First-principles data

Within vdW-DF3-opt1, Ag1 Al1 Se4 Si1 [I-4] is found to have a formation energy of -0.52 eV/atom. Within mBEEF, Be1 Bi4 Ge2 Zn1 [I-4] (remark: doubtful: it includes the strain energy of another functional's geometry) is found to have a formation energy of 0.19 eV/atom. Within r2SCAN+rVV10, Sr2PbO4 (strontium orthoplumbate) [P21/m] is found to have a formation energy of -2.11 eV/atom. In the lab, Sr2PbO4 (Pbam) shows a formation enthalpy of -1565 kJ/mol (powder, 298.15 K, isoperibol solution calorimetry in 6M HCl). Within SCAN, La4SbAs3 [Pm-3m] (remark: doubtful: it includes the strain energy of another functional's geometry) is found to have a formation energy of -1.64 eV/atom. KBiTi2O6 [P4mm] was studied in r2SCAN meta-GGA, where its formation energy equals -2.66 eV/atom. Within DFT (PBEsol), Ba2NCl [R-3m] is found to have a formation energy of -1.43 eV/atom. InCuHfSe3 [Cmcm] was studied in DFT (PBEsol), where its formation energy equals -0.81 eV/atom. Fr2Mn2BrCl5 [Amm2] was studied in r2SCAN meta-GGA (remark: not the ground state), where its formation energy equals -1.90 eV/atom. Within vdW-DF2, Al1 Cu1 In1 Li1 S1 Te3 [P1] is found to have a formation energy of -0.68 eV/atom. As5 Ga1 In4 [I-4] was studied in DFT (PBEsol), where its formation energy equals -0.22 eV/atom. Within HSE06 hybrid DFT, Al5 In2 Sb7 [R3m] is found to have a formation energy of -0.25 eV/atom. Within WC, Ca1 O6 Sn1 Ti2 [Amm2] is found to have a formation energy of -2.89 eV/atom. Hg1 Se2 Sn1 [P63mc] was studied in DFT-LDA, where its formation energy equals -0.21 eV/atom. Within DFT-LDA, In2 O1 Ti6 [Fm-3m] is found to have a formation energy of -0.89 eV/atom. Within AM05, Ag2 Mg1 S4 Si1 [Pmn21] is found to have a formation energy of -0.61 eV/atom. Within PET-OMat-S (machine-learned potential), BeAl2Te2Se2 [P1] is found to have a formation energy of -0.62 eV/atom. Be1 Cl5 Cs1 Mg1 [P1] was studied in HSE06 hybrid DFT, where its formation energy equals -1.88 eV/atom. Lu2 N1 S1 [P63/mmc] was studied in HSE06 hybrid DFT (remark: doubtful: it includes the strain energy of another functional's geometry), where its formation energy equals -1.92 eV/atom. Within r2SCAN meta-GGA, Nb1 Si1 Ta1 [Fmmm] is found to have a formation energy of -0.62 eV/atom. Cu2InN [R-3m] was studied in r2SCAN meta-GGA, where its formation energy equals 0.51 eV/atom. Within DFT (PBEsol), As2 Li3 Sc1 [P-3m1] is found to have a formation energy of -0.93 eV/atom. Within TM, In4 Pd1 Sb1 [C2/m] (remark: doubtful: it includes the strain energy of another functional's geometry) is found to have a formation energy of -0.05 eV/atom. Li1 Na3 Te2 [P-4m2] was studied in SevenNet-l3i5+D3(BJ) (machine-learned potential), where its formation energy equals -0.94 eV/atom. Within DFT (PBEsol), Cd1 In1 Sb1 Se1 [R3m] is found to have a formation energy of -0.29 eV/atom.